Compound, Space group, Functional, Spin moment of Mn [μB], experimental value
MnGa₄, Im3̄m, HSEsol, 2.63, "ordered moment 0.8 μB (cubic PtHg4 type, for Mn, 1.5 K, neutron powder diffraction)"
hauerite (MnS₂), -, vdW-DF3-opt2, 1.04, "ordered moment 5 μB (for Mn, 4.2 K)"
Pb2MnO4, P-421c, rVV10, 2.31, -
sursassite (Mn₂Al₃Si₃O₁₁(OH)₃), -, MS2, 4.21, -